DFT results

As measured, unstrained ZrO2 (Pca21) has a volume of 11.28 Å³/atom (diffraction). Calculations on polar orthorhombic zirconia (uniaxial strain ε = -2.4% along [100]) with rigid-ion Morse (force field) yield a V/N of 11.3 Å3/atom.

As measured, TiZn3 (Pm-3m) has a volume of 15.20 Å³/atom (diffraction). With r2SCAN meta-GGA, we obtain for L12 TiZn3 in Pm-3m a V/N of 14.6 Å3/atom.

With PET-MAD-S 1.6 (machine-learned potential), we obtain for CdSe2Zn in P3m1 (remark: without LO-TO splitting) a top zone-centre optical mode of 208 cm^-1.

Calculations on delta-WN in P-6m2 (+3% biaxial strain in the (0001) plane) with WC yield a density of states within about 0.2 eV of the Fermi energy of 0.510 states/eV per atom, a Fermi-surface average of v_F of 6.885 10⁵ m/s, a strain energy of 33.23 meV per atom and a mean in-plane stress (negative in compression) of 17.19 GPa.

With rSCAN, we obtain for SiSn in F-43m (+2% uniaxial strain along [111]) a m_h* (harmonic average over directions) of 0.098 mₑ, a strain energy of 4.105 meV per atom and a uniaxial stress (+ tensile, − compressive) of 2.393 GPa.

With DFT (PBEsol), we obtain for Ag5Cd3 in Pm a density of states within about 0.2 eV of the Fermi energy of 0.287 states/eV per atom.

With DFT (PBE), we obtain for Co2IrTa in P4/mmm an enthalpy of formation of -0.39 eV/atom.

With DFT (PBEsol), we obtain for HfO8Si2Zr in I-4 (uniaxial strain ε = +2% along [001]) a m_h* (harmonic average over directions) of 1.514 mₑ, a strain energy of 3.006 meV per atom and a uniaxial stress (+ tensile, − compressive) of 5.059 GPa.